First-principles data

At the DFT-PBEsol level, CoPtSi2 (space group Pm) (at 12 GPa) shows a volume of 12 Å³/atom. According to DFT-PBEsol, orthorhombic VWC (space group Pmn21) (ε = +1.6% along [100], all other strain components zero) has a computed band-gap energy of 0.0 eV. According to DFT-PBEsol, ceria (cerium(IV) oxide) (space group Fm-3m) (-2% (111) biaxial strain) has a lowest ω_opt(Γ) (< 0 if imaginary) of 281.4 cm-1, a mean electronic dielectric constant ε_∞ of 7.712, a static refractive index n(0) averaged over directions of 2.777 and a birefringence n_∥ − n_⊥ relative to the optic axis of -0.088. In experiments on unstrained CeO2 (cubic, Fm-3m), the refractive index is 2.2 (at 5000 nm). In experiments on unstrained CeO2 (fluorite, Fm-3m), the electronic permittivity is 5.31. At the DFT-PBE level, wurtzite magnesia (space group P63mc) (+2.25% (0001) biaxial strain) shows a static dielectric constant κ of 7. Experimentally, unstrained MgO (Fm-3m) has a static permittivity of 10 (298 K). At the DFT-PBEsol level, trigonal InGaAlSb3 (space group P3m1) (uniaxial strain ε = +2.4% along [11-20]) shows a lowest ω_opt(Γ) (< 0 if imaginary) of 32.50 cm-1. At the SevenNet-l3i5 (machine-learned potential) level, orthorhombic ordered Hf0.25Zr0.75Se2 (space group Pmm2) (remark: doubtful: it relaxed to a cell whose proportions differ from the given one's by over 8%) shows a ΔH_f of -1.1 eV atom⁻¹. At the DFT-PBEsol level, tetragonal lead titanium oxide (uniaxial strain ε = +0.8% along [110]) shows a lowest ω_opt(Γ) (< 0 if imaginary) of 82.15 cm-1. At the PET-OMat-S (machine-learned potential) level, hexagonal MnZn3 (space group P63/mmc) shows a ΔH_f of 0.0 eV atom⁻¹. At the DFT-r2SCAN level, tetragonal BaAl4 (space group I4/mmm) (uniaxial strain ε = -0.75% along [001]) shows a unit cell dimension a of 4.569 Å, a lattice parameter c of 11.25 Å, a theoretical density of 3.469 g/cm3, a nearest-neighbor distance averaged over all atoms of 2.861 Å, a shortest Ba–neighbor distance in the first coordination shell of 3.499 Å and a maximum first-shell Ba–neighbour separation r_max of 3.623 Å. Experimentally, unstrained BaAl4 (I4/mmm) has a density of 3.54 g/cm³ (X-ray density). Experimentally, unstrained BaAl4 (body-centred tetragonal BaAl4 type, I4/mmm) has a = 4.566, c = 11.278 Å. At the PBE+U level, spinel CoCr2O4 (space group Fd-3m) (-2.4% biaxial strain in the (001) plane) shows a total magnetic moment per atom of 1.3 μB/atom. In experiments on unstrained CoCr2O4 (spinel, Fd-3m), the saturation moment per atom is 0.0257 μB (0 K). According to DFT-PBE, rhombohedral Ti8C5 (space group R-3m) has a volume of 12 Å³/atom. According to DFT-r2SCAN, NaAsSe2 (space group R-3m) has an elastic stiffness c33 of 68.92 GPa, an elastic stiffness c44 of 27.21 GPa, a ν_H of 0.232, a polycrystalline longitudinal sound velocity of 4.293 km/s, an aggregate shear-wave velocity V_S of 2.536 km/s and a θ_D^el of 293.9 K. At the DFT-r2SCAN level, GeSi2N4 (space group Imma) (+1.6% biaxial strain in the (001) plane) (remark: without LO-TO splitting) shows a top zone-centre optical mode of 904 cm-1. At the rev-vdW-DF2 level, monoclinic MgGeO2 (space group C2/m) shows a mean Mg-site bond distance (CN = 4) of 2.124 Å. According to PET-MAD-S 1.6 (machine-learned potential), orthorhombic CsBiSeTe (space group Pmm2) has a ΔH_f of -0.6 eV atom⁻¹. At the DFT-PBEsol level, Mg4Bi2Se (space group P4/mmm) shows a volume of 28 Å³/atom.